crystal	symmetry	case	experimental value	functional	remark	volume [Å³/atom]
CuNi₂Zn₅	I4/mmm	-	-	SG4	-	12
AsCuMn	P4/nmm	biaxially strained by -2% in the (001) plane	-	r²SCAN	not the ground state; doubtful: it relaxed to a cell whose proportions differ from the given one's by over 8%	15
ordered In₀.₅Al₀.₅P	Pmn2₁	-	-	PET-OMAD-S (machine-learned potential)	-	23
LiAlTe₂ (lithium aluminum telluride)	I4/mcm	-	-	r²SCAN	-	28
Al₃IrNiRhZr₃	P6̄	-	-	GGA-PBEsol	-	16
AlV₄W	P4/mmm	-	-	HISS	-	14
LaSc	P4/nmm	-	-	revTPSS	-	29
AlBP₂	R3m	at p = 6 GPa	-	PET-OMAD-S (machine-learned potential)	-	15
S₅TeZn₆	Cm	ε_[010] = +1%, uniaxial	-	HSE	-	21
NbB₂ (niobium diboride)	Pmmn	-	-	r²SCAN	-	11
CrB-type nickel monoboride	-	ε_[010] = -1.5%, uniaxial	unstrained NiB (Cmcm): volume = 8.02 Å³/atom (diffraction)	MACE-MPA-0 (machine-learned potential)	-	8
Cs₃Po₂Se₂Ta	Fmm2	-	-	r²SCAN	-	47
WC-type zirconium monosulfide	-	-	ZrS (P4/nmm): volume = 19.88 Å³/atom (diffraction)	DFT-LDA	-	17
SSeSn₂Te₂	Pm	-	-	optB88-vdW	-	30
BaYZn₄	Immm	-	-	r²SCAN	-	24
BaCd2Ge2	I4/mmm	-	volume = 25.03 Å³/atom (298 K, diffraction)	BEEF-vdW	-	27
C₆Si₃Ta₂Ti	P3m1	-	-	r2SCAN+D3(BJ)	-	12
AuInS2	R-3m	+1% uniaxial strain along [0001]	-	PET-MAD-S 1.6+D3(BJ) (machine-learned potential)	-	23
L12-ordered CoPt₃	-	-	volume = 14.06 Å³/atom (diffraction)	EAM (force field)	-	14
ordered Sn₀.₃Ge₀.₁Si₀.₆	R3m	-	-	GGA-PBEsol	-	24
BrO₂PbSb	I4mm	-	-	SCAN	-	20
Br₃ClI₂Rb₂Zr	Fmm2	-	-	HSE	-	39
ScRh2PtB	P4/mmm	-	-	PET-MAD-S 1.6 (machine-learned potential)	-	14
AsBa₃H₃Mg₃Sb₂	R3	-	-	LAK	-	26
SnGe2Te3	Cm	-	-	GGA-PBEsol	-	28
LuCuSe2	Pnma	-	-	GGA-PBEsol	-	22
TeO2	C2	-	TeO2 (P41212): volume = 14.70 Å³/atom (diffraction)	GGA-PBEsol	-	15
BiMgO₃	R3̄	biaxially strained by +1% in the (101̄0) plane	-	DFT-LDA	-	14
AgCuMgSnTe4	I-4	-	-	GGA-PBEsol	-	31
Cu₅Sn	P2/m	-	-	HSE	-	14
Al₃TaTi₂	P2/m	-	-	HSE	-	16
BaOTeZn	P3m1	-	-	GGA-PBEsol	-	25